Simulation summary

| compound | case | theory | remark | mean lattice thermal conductivity at 300 K [W/(m K)] | lattice thermal conductivity across the c axis at 300 K [W/(m K)] | lattice thermal conductivity along the c axis at 300 K [W/(m K)] | mean lattice thermal conductivity at 300 K with a single isotope of each element [W/(m K)] | observed |
|---|---|---|---|---|---|---|---|---|
| fluorite CdF2 | -0.75% [111] uniaxial strain | DFT (r2SCAN) | doubtful: two programs disagree under PBEsol | 5.143 | 5.058 | 5.314 | 5.162 | unstrained CdF2 (Fm-3m): thermal conductivity = 4.4 W/(m K) (300 K, steady-state longitudinal heat flow), thermal conductivity = 4.3 W/(m K) (300 K) |